compound	method	remark	result	expt.
Al(111) [Fm-3m]/BiNbO4(010) [Pnna] interface	r2SCAN+rVV10	-	shortest film–substrate distance 1.75 angstrom; interface dipole (ID) 0.842 eV	-
Ge2ON2(110) [Cmc21]/ZnGeN2(010) [Pna21] stack	r2SCAN+rVV10 with HSE06 band edges	-	valence band lineup (film measured from the substrate) -1.32 eV; conduction band lineup (film measured from the substrate) -0.128 eV	-
Ir3Si(001) [I4/mcm]/Lu2O3(100) [Ia-3] interface	r2SCAN+rVV10	-	shortest film–substrate distance 1.63 angstrom; interface dipole (ID) 0.449 eV	-
TiN(100) [Fm-3m] contact to Cu3VS4(110) [P-43m]	r2SCAN+rVV10 with HSE06 band edges	this method failed a lab check: a barrier's change between two metals on one substrate	n-type Schottky barrier 0.557 eV; p-type Schottky barrier 1.45 eV	-
Cu(001)/baddeleyite-structured ZrO2(001)	r2SCAN+rVV10	-	equilibrium interfacial distance d0 1.64 angstrom	-
Al(111)/LiCl(001)	r2SCAN+rVV10 with HSE06 band edges	-	n-type Schottky barrier 3.77 eV	-
double perovskite Sr2YTaO6	HSE06	-	calculated Eg (direct) 5.53 eV; calculated Eg (with SOC) 5.46 eV	optical gap 4.7 eV (at room temperature, from the onset of optical absorption)
I4/mmm Y2BiO2(101) on Fm-3m Ar(100)	r2SCAN+rVV10	-	shortest film–substrate distance 3.17 angstrom; interface dipole (ID) 0.540 eV	-
LuPO4(100) [I41/amd]/MoSe2(0001) [P63/mmc] interface	r2SCAN+rVV10	-	work of separation (WoS) 0.368 J m-2; shortest film–substrate distance 3.06 angstrom; interface dipole (ID) 0.157 eV	-
MnI2 bilayer	r2SCAN+rVV10	this method failed a lab check: normal stiffness	normal stiffness per unit area 35.1 GPa/nm	-
LaOCl on BiOI	r2SCAN+rVV10 with HSE06 band edges	this method failed a lab check: barrier for holes	valence band lineup (bottom layer measured from the top layer) 1.26 eV	-
Sr3P4(110) [Fdd2]/Cu2ZnSiS4(010) [Pmn21] stack, fit 2	r2SCAN+rVV10 with HSE06 band edges	-	valence band lineup (film measured from the substrate) 0.968 eV; conduction band lineup (film measured from the substrate) -0.231 eV	-